Simulation summary

With DFT (PBEsol), we obtain for the (118) Bi2ZnSr surface (space group I4/mmm, no. 139) a work function φ of 3.5 eV.

When Ti2S3 (hexagonal) is measured, the density is 3.56 g/cm³. Calculations on Ti2S3 (space group C2/m, no. 12) with r2SCAN meta-GGA yield a volumetric mass density of 3.65 g/cm3, a signed distance to the hull of all other phases (positive above) of 22 meV per atom, an E_coh per atom of 5.27 eV atom⁻¹ and a total density of states (TDOS) at EF of 0.51 per eV per atom.

Calculations on RhGdTe (space group P63mc, no. 186) with r2SCAN meta-GGA yield a modulus of rigidity of 28 GPa and a Young's modulus of 77 GPa.

Calculations on Gd2BaSe6 (space group Immm, no. 71) with HSE06 hybrid DFT yield a theoretical E_gap of 0.6 eV.

With HSE06 hybrid DFT, we obtain for tetragonal SiS2 (space group I-42d, no. 122) a net magnetic moment μ of 0.0 μB per atom.

Calculations on the (010) Cd2HgS3 surface (space group Cc, no. 9) with r2SCAN+rVV10 yield an E_surf of 0.5 J/m^2.

With r2SCAN meta-GGA, we obtain for MgB2O4 (space group C2/c) a bulk elastic modulus of 166 GPa.

Calculations on SnBeCu2Te4 (space group I-42m, no. 121) with r2SCAN meta-GGA yield a formation enthalpy of -0.2 eV atom⁻¹.

Calculations on the (100) Ga2Hg5Se8 surface (space group I-4m2, no. 119) with r2SCAN+rVV10 yield an E_surf of 0.4 J/m^2.

With r2SCAN, against HSE06's band edges, we obtain for an iron substitutional on gallium in GaN a donor level below the CBM of 2.62 eV, an acceptor level position above Ev of 3.07 eV and a depth of the defect's deepest level from the nearer band edge of 0.58 eV.

With DD-RSH-CAM with spin-orbit coupling, we obtain for In2CdF4 (space group I4/mmm, no. 139) a theoretical smallest vertical gap relative to the band gap Eg, both from DD-RSH-CAM of 0.93 eV.

With r2SCAN+rVV10, we obtain for Al5Ag3 (space group Cm, no. 8) a bulk elastic modulus of 105 GPa.

With a Pourbaix diagram (r2SCAN, with tabulated energies of ions and oxides), we obtain for Pt2CoTi (space group P4/mmm, no. 123) (pH: 1) a Gibbs free energy relative to the stable Pourbaix phases at 0.8 V and pH 1 of 1.72 eV atom⁻¹, a fraction of atoms, not counting oxygen and hydrogen, that pass into solution or the gas phase at pH 1 and a potential of 0.8 V of 50 % and a volume ratio of oxygen-containing solid products to the parent phase at pH 1 and 0.8 V of 0.0.

Calculations on the (0001) surface of MgNi3Rh3P4 (space group P-6m2) with r2SCAN meta-GGA yield an adsorption energy of intact CH4 (r²SCAN) of -0.18 eV.

Calculations on Mo3W2 (space group I4/mmm, no. 139) with r2SCAN meta-GGA yield a net magnetic moment μ of 0.0 μB per atom.

With r2SCAN meta-GGA, we obtain for rock-salt SnAs (space group Fm-3m) a formation enthalpy of 0.0 eV atom⁻¹.

With G₀W₀@r2SCAN (with r2SCAN's spin-orbit coupling added), we obtain for Si3As4 (space group P-43m, no. 215) a theoretical spin-orbit-corrected G0W0 minimum direct gap of 1.14 eV and a lowest direct bandgap relative to the fundamental bandgap (one-shot GW with spin-orbit interaction) of 0.02 eV.

With r2SCAN+rVV10, we obtain for SrSn3 (space group R-3m) a cell volume per atom of 29 Å³/atom.

With a hydrogen-like model (on r2SCAN+rVV10's band mass), we obtain for an aluminum substitutional on germanium in monoclinic GeP (space group C2/m, no. 12) (remark: a hydrogen-like estimate) an acceptor level position above Ev of 0.04 eV and a depth of the defect's deepest level from the nearer band edge of 0.04 eV.

Calculations on Sr2Si5N8 (space group Pmn21, no. 31) with r2SCAN meta-GGA yield a cell volume per atom of 12 Å³/atom.

With HSE06 hybrid DFT, we obtain for URbBr6 (space group R-3, no. 148) a theoretical lowest direct bandgap of 2.86 eV and a theoretical energy gap including spin-orbit interaction of 2.64 eV.

With r2SCAN+rVV10, we obtain for VBi7Sb24Se48 (space group Cm, no. 8) a cell volume per atom of 28 Å³/atom.

Calculations on the (10-11) TcMg2Sc3 surface (space group P-3m1, no. 164) with r2SCAN+rVV10 yield an E_surf of 1.4 J/m^2.

With DFT-LDA, we obtain for the (111) Pb2LaNa surface (space group P4/mmm, no. 123) an E_surf of 0.7 J/m^2.

With r2SCAN meta-GGA, we obtain for hexagonal Co2Ge a formation enthalpy of 0.1 eV atom⁻¹.

Calculations on the (100) NiZnGeO4 surface (space group Pnma, no. 62) with r2SCAN+U yield an ionization potential (IP) of 6.0 eV.

Calculations on SnBi8Ge7Se20 (space group P3m1, no. 156) with DFT-LDA yield a cell volume per atom of 25 Å³/atom.

With r2SCAN meta-GGA, we obtain for HfZr2O (space group Pnna) a volumetric mass density of 8.80 g/cm3, a signed distance to the hull of all other phases (positive above) of 19 meV per atom, an E_coh per atom of 6.64 eV atom⁻¹ and a total density of states (TDOS) at EF of 0.43 per eV per atom.

Calculations on MnGe2Te4 (space group R-3m, no. 166) with r2SCAN+rVV10 yield a volumetric mass density of 6.20 g/cm3, a signed distance to the hull of all other phases (positive above) of 4 meV per atom, an E_coh per atom of 3.28 eV atom⁻¹ and a total density of states (TDOS) at EF of 0.31 per eV per atom.

Calculations on MgCeN2 (space group R-3m, no. 166) with r2SCAN meta-GGA yield an elongation of the equilibrium crystal shape of 1, an equilibrium crystal shape (ECS) flatness of 1.07, a fractional area of the dominant set of symmetry-equivalent faces on the Wulff polyhedron of 95 %, a Wulff-averaged surface energy of 0.795 J/m^2, a nanoparticle formation energy (size 5 nm) of -1.168 eV atom⁻¹ and an equilibrium crystal shape (ECS) sphericity Ψ of 0.83.

With r2SCAN meta-GGA, we obtain for OsNb2B2 (space group P4/mnc, no. 128) a cell volume per atom of 12 Å³/atom.

Calculations on Cs2BaP2O7 (space group P21/c) with G₀W₀@r2SCAN yield a quasi-particle gap from single-shot GW of 7.99 eV.